{"compound": "Ga2 In1 N3", "space_group": "Cmc21", "method": "HSEsol", "calculated smallest valence-to-conduction band separation at the same k-point [eV]": 2.27, "calculated band gap in the presence of spin-orbit coupling [eV]": 2.26, "mass per unit volume [g cm⁻³]": 6.67, "ΔE vs. competing phases [meV atom⁻¹]": 11}
{"compound": "GaO(NH2)", "space_group": "Pmm2", "method": "DFT-HSE06", "calculated smallest valence-to-conduction band separation at the same k-point [eV]": 4.28}
{"compound": "wurtzite CdTe", "method": "DFT-HSE06", "calculated smallest valence-to-conduction band separation at the same k-point [eV]": 1.61, "experimental value": "CdTe (P63mc): band gap = 1.47 eV (film, UV-Vis absorption)"}
{"compound": "ordered Cd0.5Zn0.5P2", "space_group": "P41", "method": "DFT-HSE06", "calculated smallest valence-to-conduction band separation at the same k-point [eV]": 2.27, "calculated band gap in the presence of spin-orbit coupling [eV]": 2.13}